Computed values

PBEsol gives Al_Zn (site 2 of 2) in Zn₂MgO₃ (space group Imm2) (under +1% of biaxial strain in the (100) plane ({110} on the underlying cubic axes), 10% Al) a calculated largest gap near EF of 1.388 eV and a calculated highest occupied to lowest unoccupied eigenvalue gap of 0.000 eV. In experiments on Zn2MgO3 (alloy, P63mc), the band gap is 3.99 eV (film, optical transmission).
HSE06@PBE predicts that Va_O⁰ (next to 1 Ge, 1 O, 1 Si and 1 Sn) in ordered Sn₀.₂₅Ge₀.₂₅Si₀.₅O₂ (space group Cmm2) (24-atom cell) has a calculated largest gap near EF of 3.575 eV and a calculated highest occupied to lowest unoccupied eigenvalue gap of 3.575 eV.
PBE+rVV10L predicts that a neutral Si interstitial in Ge2SiN4 (space group P21/m) (28-atom cell) has a calculated largest gap near EF of 1.486 eV and a calculated highest occupied to lowest unoccupied eigenvalue gap of 0.694 eV.
HSE06@PBE gives ZnTe (space group I-4m2) (under +1.5% of biaxial strain in the (001) plane) a calculated largest gap near EF of 2.038 eV and a calculated highest occupied to lowest unoccupied eigenvalue gap of 2.038 eV. Experiment gives unstrained ZnTe (phase not stated) a band gap of 2.25 eV (direct, mainly room-temperature values).
PBEsol predicts that Va_F⁰ in ScF₃ (space group Pm3̄m) (32-atom cell) has a calculated largest gap near EF of 5.350 eV and a calculated highest occupied to lowest unoccupied eigenvalue gap of 0.342 eV.
PBEsol predicts that S_N (site 4 of 4) in ordered Sc₀.₅In₀.₅N (space group P2/m) (1 in 12) has a calculated largest gap near EF of 1.352 eV and a calculated highest occupied to lowest unoccupied eigenvalue gap of 0.000 eV.
PBEsol predicts that MgS (space group P6₃mc) has a calculated largest gap near EF of 3.314 eV and a calculated highest occupied to lowest unoccupied eigenvalue gap of 3.314 eV.
PBEsol gives Ta2O5 (space group Cmmm) a calculated largest gap near EF of 2.107 eV and a calculated highest occupied to lowest unoccupied eigenvalue gap of 2.107 eV. Measurements on Ta2O5 (phase not stated) find a band gap of 4.2 eV (300 K).
r²SCAN predicts that Va_Sc⁰ (site 2 of 2) in ordered Sc₀.₈Ga₀.₂N (space group R3̄m) (40-atom cell) (remark: doubtful: the moment doesn't fit the electron count, so bands are partly filled on this k-mesh) has a calculated largest gap near EF of 0.941 eV and a calculated highest occupied to lowest unoccupied eigenvalue gap of 0.000 eV.
PBEsol predicts that As_S (next to 2 Cu) in CuY₂NaS₄ (space group Cmcm) (6.25% As) has a calculated largest gap near EF of 0.490 eV and a calculated highest occupied to lowest unoccupied eigenvalue gap of 0.000 eV.
r²SCAN predicts that Va_Ba⁰ in TaAlBa₂O₆ (space group P4/mmm) (40-atom cell) (remark: doubtful) has a calculated largest gap near EF of 1.393 eV.
LDA predicts that Cl_S (site 3 of 3) in SnSSe (space group P3m1) (1 in 12) has a calculated largest gap near EF of 0.295 eV and a calculated highest occupied to lowest unoccupied eigenvalue gap of 0.000 eV. In the lab, SnSSe (alloy, P-3m1) shows a band gap of 1.59 eV (nanostructure, diffuse reflectance).